Formula	Space group	Method	Remark	Theoretical bandgap [eV]	measured
SnO	Pmn21	rev-vdW-DF2	doubtful: it relaxed to a cell whose proportions differ from the given one's by over 8%	1.5	SnO (P4/nmm): band gap 0.7 eV